Simulation summary

Q: What does PET-OMat-S (machine-learned potential) give for AlScSb$_2$ in P3m1, trigonal?
A: The modulus of rigidity (Hill average) is 9.20 GPa, the Young's modulus E in the Hill approximation is 25.74 GPa, the elastic stiffness coefficient c$_{11}$ is 55.14 GPa, the elastic stiffness coefficient c$_{12}$ is 30.24 GPa, the elastic stiffness coefficient c$_{13}$ is 35.35 GPa and the elastic stiffness coefficient c$_{33}$ is 76.63 GPa.

Q: What does SevenNet-l3i5 (machine-learned potential) give for Ni4AlSi in P-6m2?
A: The modulus of rigidity (Hill average) is 40.75 GPa, the Young's modulus E in the Hill approximation is 114.2 GPa, the elastic stiffness coefficient c$_{11}$ is 283.4 GPa, the elastic stiffness coefficient c$_{12}$ is 215.9 GPa, the elastic stiffness coefficient c$_{13}$ is 116.2 GPa and the elastic stiffness coefficient c$_{33}$ is 294.5 GPa.

Q: What does PET-MAD-S 1.6+D3(BJ) (machine-learned potential) give for ordered MgS$_{0.6}$Se$_{0.4}$ in R3m, rhombohedral?
A: The modulus of rigidity (Hill average) is 18.48 GPa, the Young's modulus E in the Hill approximation is 49.83 GPa, the elastic stiffness coefficient c$_{11}$ is 82.32 GPa, the elastic stiffness coefficient c$_{12}$ is 45.01 GPa, the elastic stiffness coefficient c$_{13}$ is 37.14 GPa and the elastic stiffness coefficient c$_{33}$ is 88.66 GPa.

When CdTe (F-43m) is measured, the shear modulus is 14.2 GPa, the Young's modulus is 36.5 GPa, the C11 is 53 GPa (zincblende), the C12 is 36.8 GPa (cubic, single crystal) and the C44 is 20.4 GPa (cubic).
Task: estimate the PET-OMAD-S (machine-learned potential) result for CdTe.
Answer: modulus of rigidity (Hill average) 13.58 GPa, Young's modulus E in the Hill approximation 36.66 GPa, elastic stiffness coefficient c$_{11}$ 51.54 GPa, elastic stiffness coefficient c$_{12}$ 35.43 GPa and elastic stiffness coefficient c$_{44}$ 19.25 GPa

Q: What does PET-OMat-S (machine-learned potential) give for Al$_4$NiCo$_2$Ir in P4/mmm, tetragonal?
A: The modulus of rigidity (Hill average) is 95.09 GPa, the Young's modulus E in the Hill approximation is 242.5 GPa, the elastic stiffness coefficient c$_{11}$ is 263.1 GPa, the elastic stiffness coefficient c$_{12}$ is 142.1 GPa, the elastic stiffness coefficient c$_{13}$ is 135.6 GPa and the elastic stiffness coefficient c$_{33}$ is 264.7 GPa.

Task: estimate the EAM (force field) result for NiPtCo$_6$ in P$\bar{6}$m2, hexagonal.
Answer: modulus of rigidity (Hill average) 65.74 GPa, Young's modulus E in the Hill approximation 177.4 GPa, elastic stiffness coefficient c$_{11}$ 268.8 GPa, elastic stiffness coefficient c$_{12}$ 165.0 GPa, elastic stiffness coefficient c$_{13}$ 136.8 GPa and elastic stiffness coefficient c$_{33}$ 360.9 GPa

Task: estimate the Stillinger-Weber (force field) result for Cd2Hg3Se3Te2 in R3m.
Answer: modulus of rigidity (Hill average) 19.47 GPa, Young's modulus E in the Hill approximation 51.37 GPa, elastic stiffness coefficient c$_{11}$ 75.12 GPa, elastic stiffness coefficient c$_{12}$ 34.36 GPa, elastic stiffness coefficient c$_{13}$ 32.16 GPa and elastic stiffness coefficient c$_{33}$ 79.34 GPa

Q: What does PET-OMAD-S (machine-learned potential) give for Ta$_4$BC in I422, tetragonal?
A: The modulus of rigidity (Hill average) is 147.5 GPa, the Young's modulus E in the Hill approximation is 371.6 GPa, the elastic stiffness coefficient c$_{11}$ is 482.0 GPa, the elastic stiffness coefficient c$_{12}$ is 126.3 GPa, the elastic stiffness coefficient c$_{13}$ is 177.7 GPa and the elastic stiffness coefficient c$_{33}$ is 396.5 GPa.

Task: estimate the PET-OMat-S (machine-learned potential) result for Li$_2$BaSe$_2$ in I4/mmm, tetragonal.
Answer: modulus of rigidity (Hill average) 20.86 GPa, Young's modulus E in the Hill approximation 52.73 GPa, elastic stiffness coefficient c$_{11}$ 81.99 GPa, elastic stiffness coefficient c$_{12}$ 10.72 GPa, elastic stiffness coefficient c$_{13}$ 21.62 GPa and elastic stiffness coefficient c$_{33}$ 63.58 GPa

Task: estimate the DFT (r2SCAN) result for wurtzite GeC in P6$_3$mc, hexagonal (wurtzite-type initial configuration).
Answer: modulus of rigidity (Hill average) 164.1 GPa, Young's modulus E in the Hill approximation 382.2 GPa, E − E(P3m1) 3.56 meV/atom, Voigt-Reuss-Hill Poisson ratio ν$_{VRH}$ 0.165 and theoretical Vickers hardness (H$_v$, empirical model) 24.77 GPa

As measured, VN (Fm-3m) has a shear modulus of 159 GPa (isotropic average) and a Young's modulus of 357 GPa (NaCl type). As measured, VN (Fm-3m) has a C11 of 533 GPa (film, line-focus acoustic microscopy), a C12 of 135 GPa (film, line-focus acoustic microscopy), a C44 of 133 GPa (film, line-focus acoustic microscopy) and a Poisson's ratio of 0.256 (film, VRH average of measured elastic constants).
Task: estimate the SevenNet-l3i5 (machine-learned potential) result for cubic VN.
Answer: modulus of rigidity (Hill average) 40.35 GPa, Young's modulus E in the Hill approximation 116.2 GPa, elastic stiffness coefficient c$_{11}$ 544.7 GPa, elastic stiffness coefficient c$_{12}$ 216.5 GPa, elastic stiffness coefficient c$_{44}$ 6.77 GPa and Voigt-Reuss-Hill Poisson ratio ν$_{VRH}$ 0.441

Task: estimate the DFT (PBE) result for C$_2$Si in P3m1, trigonal.
Answer: modulus of rigidity (Hill average) 198.7 GPa, Young's modulus E in the Hill approximation 466.9 GPa, elastic stiffness coefficient c$_{11}$ 486.9 GPa, elastic stiffness coefficient c$_{12}$ 127.1 GPa and elastic stiffness coefficient c$_{13}$ 66.88 GPa

Task: estimate the MACE-MPA-0 (machine-learned potential) result for CuMgO2 in Cm.
Answer: modulus of rigidity (Hill average) 29.13 GPa, Young's modulus E in the Hill approximation 80.82 GPa, Voigt-Reuss-Hill Poisson ratio ν$_{VRH}$ 0.387, polycrystalline P-wave velocity 6.176 km/s, transverse acoustic velocity v$_T$ in polycrystalline form 2.650 km/s and elastic-constant Debye temperature T$_D$ 389.5 K

Task: estimate the DFT (PBE) result for Ti$_2$CuLaO$_6$ in P4/mmm, tetragonal.
Answer: modulus of rigidity (Hill average) 64.53 GPa, Young's modulus E in the Hill approximation 173.4 GPa, elastic stiffness coefficient c$_{11}$ 318.2 GPa, elastic stiffness coefficient c$_{12}$ 97.39 GPa and elastic stiffness coefficient c$_{13}$ 134.6 GPa

Task: estimate the DFT (PBEsol) result for MgSr$_3$O$_4$ in P4/mmm, tetragonal (at the lattice parameters of Ca$_3$MgO$_4$).
Answer: modulus of rigidity (Hill average) 80.17 GPa, Young's modulus E in the Hill approximation 213.8 GPa, elastic stiffness coefficient c$_{11}$ 318.5 GPa, elastic stiffness coefficient c$_{12}$ 222.6 GPa and elastic stiffness coefficient c$_{13}$ 98.58 GPa

Q: What does DFT (PBE) give for SnPbSi6 in R3m?
A: The modulus of rigidity (Hill average) is 41.24 GPa, the Young's modulus E in the Hill approximation is 102.2 GPa, the elastic stiffness coefficient c$_{11}$ is 127.9 GPa, the elastic stiffness coefficient c$_{12}$ is 40.41 GPa, the elastic stiffness coefficient c$_{13}$ is 31.23 GPa and the elastic stiffness coefficient c$_{33}$ is 127.3 GPa.

Q: What does DFT (LDA) give for B20 RuGe in P213?
A: The modulus of rigidity (Hill average) is 88.23 GPa, the Young's modulus E in the Hill approximation is 231.6 GPa, the elastic stiffness coefficient c$_{11}$ is 278.2 GPa, the elastic stiffness coefficient c$_{12}$ is 170.0 GPa, the elastic stiffness coefficient c$_{44}$ is 122.5 GPa and the Voigt-Reuss-Hill Poisson ratio ν$_{VRH}$ is 0.313.

Q: What does MACE-MPA-0 (machine-learned potential) give for TiTaC in P$\bar{3}$m1, trigonal?
A: The modulus of rigidity (Hill average) is 71.36 GPa, the Young's modulus E in the Hill approximation is 190.4 GPa, the elastic stiffness coefficient c$_{11}$ is 377.5 GPa, the elastic stiffness coefficient c$_{12}$ is 117.0 GPa, the elastic stiffness coefficient c$_{13}$ is 97.26 GPa and the elastic stiffness coefficient c$_{33}$ is 349.6 GPa.

Q: What does MACE-MPA-0 (machine-learned potential) give for TiCoCuAl in P4mm (remark: doubtful: it relaxed to a cell whose proportions differ from the given one's by over 8%)?
A: The modulus of rigidity (Hill average) is 52.24 GPa, the Young's modulus E in the Hill approximation is 139.8 GPa, the elastic stiffness coefficient c$_{11}$ is 169.3 GPa, the elastic stiffness coefficient c$_{12}$ is 127.5 GPa, the elastic stiffness coefficient c$_{13}$ is 126.4 GPa and the elastic stiffness coefficient c$_{33}$ is 204.7 GPa.

Task: estimate the rVV10 result for Zr2SSe2Te in P3m1.
Answer: modulus of rigidity (Hill average) 13.17 GPa, Young's modulus E in the Hill approximation 35.10 GPa, elastic stiffness coefficient c$_{11}$ 92.96 GPa, elastic stiffness coefficient c$_{12}$ 41.83 GPa, elastic stiffness coefficient c$_{13}$ 16.41 GPa and elastic stiffness coefficient c$_{33}$ 32.87 GPa

Task: estimate the DFT (PBE) result for ordered Ge$_{0.25}$Si$_{0.75}$ in P$\bar{4}$m2, tetragonal.
Answer: modulus of rigidity (Hill average) 57.56 GPa, Young's modulus E in the Hill approximation 138.8 GPa, elastic stiffness coefficient c$_{11}$ 164.1 GPa, elastic stiffness coefficient c$_{12}$ 23.36 GPa and elastic stiffness coefficient c$_{13}$ 49.35 GPa

Q: What does PET-MAD-S 1.6 (machine-learned potential) give for InCuAuAg in P3m1, trigonal?
A: The modulus of rigidity (Hill average) is 19.91 GPa, the Young's modulus E in the Hill approximation is 55.82 GPa, the elastic stiffness coefficient c$_{11}$ is 103.8 GPa, the elastic stiffness coefficient c$_{12}$ is 83.04 GPa, the elastic stiffness coefficient c$_{13}$ is 86.83 GPa and the elastic stiffness coefficient c$_{33}$ is 150.2 GPa.

Q: What does SevenNet-0 (machine-learned potential) give for NbRuSr$_2$O$_6$ in P4/mmm, tetragonal?
A: The modulus of rigidity (Hill average) is 62.40 GPa, the Young's modulus E in the Hill approximation is 165.4 GPa, the elastic stiffness coefficient c$_{11}$ is 269.4 GPa, the elastic stiffness coefficient c$_{12}$ is 103.2 GPa, the elastic stiffness coefficient c$_{13}$ is 98.13 GPa and the elastic stiffness coefficient c$_{33}$ is 285.5 GPa.

Q: What does PET-OMat-S (machine-learned potential) give for MnFeNi6 in Fm-3m?
A: The modulus of rigidity (Hill average) is 92.58 GPa, the Young's modulus E in the Hill approximation is 238.1 GPa, the elastic stiffness coefficient c$_{11}$ is 256.8 GPa, the elastic stiffness coefficient c$_{12}$ is 149.7 GPa and the elastic stiffness coefficient c$_{44}$ is 133.6 GPa.

Q: What does MACE-MPA-0 (machine-learned potential) give for RhCu$_3$ in R$\bar{3}$m, rhombohedral?
A: The modulus of rigidity (Hill average) is 62.62 GPa, the Young's modulus E in the Hill approximation is 165.1 GPa, the elastic stiffness coefficient c$_{11}$ is 258.4 GPa, the elastic stiffness coefficient c$_{12}$ is 114.5 GPa, the elastic stiffness coefficient c$_{13}$ is 89.29 GPa and the elastic stiffness coefficient c$_{33}$ is 261.8 GPa.

Q: What does DFT (LDA) give for rocksalt BaTe in Fm$\bar{3}$m, cubic?
A: The modulus of rigidity (Hill average) is 18.94 GPa, the Young's modulus E in the Hill approximation is 48.10 GPa, the elastic stiffness coefficient c$_{11}$ is 86.94 GPa, the elastic stiffness coefficient c$_{12}$ is 8.84 GPa and the elastic stiffness coefficient c$_{44}$ is 11.12 GPa.

Q: What does MACE-MPA-0 (machine-learned potential) give for Tl$_2$BiAsSnS$_6$ in P3, trigonal?
A: The modulus of rigidity (Hill average) is 10.18 GPa, the Young's modulus E in the Hill approximation is 26.71 GPa, the elastic stiffness coefficient c$_{11}$ is 51.79 GPa, the elastic stiffness coefficient c$_{12}$ is 22.22 GPa, the elastic stiffness coefficient c$_{13}$ is 11.99 GPa and the elastic stiffness coefficient c$_{33}$ is 29.35 GPa.

Q: What does GFN1-xTB (tight binding) give for ordered GaP$_{0.6}$As$_{0.4}$ in Imm2, orthorhombic (at the lattice parameters of In$_5$P$_3$As$_2$)?
A: The modulus of rigidity (Hill average) is 25.88 GPa, the Young's modulus E in the Hill approximation is 59.24 GPa, the Voigt-Reuss-Hill Poisson ratio ν$_{VRH}$ is 0.144, the polycrystalline P-wave velocity is 4.147 km/s, the transverse acoustic velocity v$_T$ in polycrystalline form is 2.674 km/s and the elastic-constant Debye temperature T$_D$ is 290.8 K.

Task: estimate the PET-OMat-S (machine-learned potential) result for SnPdAg$_2$ in P4/nmm, tetragonal.
Answer: modulus of rigidity (Hill average) 12.81 GPa, Young's modulus E in the Hill approximation 36.59 GPa, elastic stiffness coefficient c$_{11}$ 119.1 GPa, elastic stiffness coefficient c$_{12}$ 57.15 GPa, elastic stiffness coefficient c$_{13}$ 85.31 GPa and elastic stiffness coefficient c$_{33}$ 84.86 GPa

Experimentally, HfC (Fm-3m) has a shear modulus of 179 GPa (ceramic, 298 K, self-bonded sintered compact), a Young's modulus of 428 GPa (nanoindentation), a C11 of 500 GPa (B1 NaCl, 298 K), a C12 of 114 GPa (B1 NaCl, 298 K), a C44 of 180 GPa (B1 NaCl, 298 K) and a Poisson's ratio of 0.18 (cubic).
Task: estimate the MACE-MPA-0 (machine-learned potential) result for rocksalt HfC.
Answer: modulus of rigidity (Hill average) 205.0 GPa, Young's modulus E in the Hill approximation 496.9 GPa, elastic stiffness coefficient c$_{11}$ 570.0 GPa, elastic stiffness coefficient c$_{12}$ 146.5 GPa, elastic stiffness coefficient c$_{44}$ 200.6 GPa and Voigt-Reuss-Hill Poisson ratio ν$_{VRH}$ 0.212

Task: estimate the MACE-MPA-0 (machine-learned potential) result for SnGe$_3$Si$_2$N$_8$ in Pm, monoclinic.
Answer: modulus of rigidity (Hill average) 66.94 GPa, Young's modulus E in the Hill approximation 174.5 GPa, Voigt-Reuss-Hill Poisson ratio ν$_{VRH}$ 0.303, theoretical Vickers hardness (H$_v$, empirical model) 10.11 GPa, polycrystalline P-wave velocity 7.066 km/s and transverse acoustic velocity v$_T$ in polycrystalline form 3.753 km/s

Measurements on GaAs (F-43m) find a shear modulus of 46.6 GPa, a Young's modulus of 116 GPa, a Poisson's ratio of 0.24 and a transverse speed of sound of 3.35 km/s (single crystal, 300 K, piezoelectrically active shear mode). Measurements on GaAs (cubic, F-43m) find a longitudinal speed of sound of 5.2 km/s.
Q: What does PET-MAD-S 1.6 (machine-learned potential) give for GaAs in P63/mmc?
A: The modulus of rigidity (Hill average) is 14.05 GPa, the Young's modulus E in the Hill approximation is 39.94 GPa, the energy difference ΔE with respect to the zincblende phase is 450.1 meV/atom, the Voigt-Reuss-Hill Poisson ratio ν$_{VRH}$ is 0.421, the polycrystalline P-wave velocity is 4.052 km/s and the transverse acoustic velocity v$_T$ in polycrystalline form is 1.498 km/s.